First-principles data

Crystal	Symmetry	System	Functional	Remark	Result	expt.
C$_{16}$H$_4$F$_6$P$_2$Te$_2$	P$\bar{1}$	-	r2SCAN+D3(BJ)	-	average volume per atom 13.4 Å³/atom	-
CH$_8$N$_4$O$_4$Te	P$\bar{1}$	-	vdW-DF2	-	average electron effective mass 1.00 m0	-
α-Ga$_4$GeO$_8$	C2/m	-3% uniaxial strain along [010]	MACE-MPA-0 (machine-learned potential)	-	average volume per atom 11.2 Å³/atom	unstrained Ga4GeO8 (C2/m): volume 10.84 Å³/atom (diffraction)
VCu$_3$	Pm$\bar{3}$m	-	LDA (VWN)	-	near-Fermi-level density of states (DOS, window half-width ≈ 0.2 eV) 0.742 states/eV per atom; mean magnitude of the group velocity on the Fermi surface 3.277 10⁵ m/s; spin polarization P close to the Fermi level -11.83 %; largest on-site spin moment 1.921 μ_B	-
Zr$_2$PdAuGa$_2$	P3m1	P3m1 order with 25% unlike pairs	hybrid DFT (HSE06)	doubtful: it includes the strain energy of another functional's geometry	formation energy -0.75 eV per atom	-
La2Rh4CuBi3	P-4m2	-	DFT (r2SCAN)	-	bulk modulus B$_0$ 112 GPa	-
CoNi$_3$Pd$_2$	P3m1	-	N12	doubtful: it includes the strain energy of another functional's geometry	formation energy 0.08 eV per atom	-
Nb$_3$Co$_2$Rh	Cm	at 6 GPa	optPBE-vdW	-	average volume per atom 14.4 Å³/atom	-